DFT results

crystal & case & method & computed E$_{gap}$ [eV] & observed \\
\hline
wurtzite carborundum & +2.4% (10$\bar{1}$0) biaxial strain, out-of-plane dimension fixed & PBE0@PBE & 3.72 & unstrained SiC (P63mc): band gap = 3.33 eV (optical) \\